Computed values

compound & space group & theory & volume [A^3/atom] & expt. \\
\hline
D023-ZrGa3 & - & DFT-PBE & 17.5 & - \\
indium gallium aluminum antimonide (InGaAl2Sb4) & Cm & MACE-MPA-0 (machine-learned potential) & 31.3 & - \\
Sr2Br2ClI & P3m1 & DFT (LDA) & 43.3 & - \\
MgCu2 intermetallic & I41/amd & DFT (r2SCAN) & 14.0 & MgCu2 (Fd-3m): volume 14.42 Å³/atom (diffraction) \\
MgAg3 intermetallic & I4/mmm & PET-OMAD-S (machine-learned potential) & 16.9 & MgAg3 (Pm-3m): volume 17.34 Å³/atom (diffraction) \\
tin silicide (SnSi7) & Pmm2 & GFN1-xTB (tight binding) & 22.9 & - \\
Sr2HfTiO6 & I4/m & DFT-PBE & 13.0 & - \\
Rh2Cu3Al5 & Cm & MACE-MPA-0 (machine-learned potential) & 14.5 & - \\
CdZrCSe & P3m1 & DFT-PBE & 23.3 & - \\
calcium silver phosphide (CaAg2P2) & I4/mmm & DFT-PBE & 19.4 & - \\
SnSi3O8 & Cmmm & DFT-PBEsol & 8.9 & - \\
TiVN2 & P4/mmm & PET-OMat-S (machine-learned potential) & 9.2 & - \\
cesium silver oxide (CsAgO) & I4/mmm & r²SCAN+rVV10 & 26.2 & volume 26.96 Å³/atom (diffraction) \\
manganese iridium germanide (Mn2IrGe) & F-43m & MACE-MPA-0 (machine-learned potential) & 13.5 & - \\
hafnium tungsten iridium oxide (HfWIr2O8) & Pmmm & DFT (LDA) & 10.9 & - \\
KF (potassium fluoride) & Fm-3m & PET-MAD-S 1.6+D3(BJ) (machine-learned potential) & 18.5 & volume 19.11 Å³/atom (diffraction) \\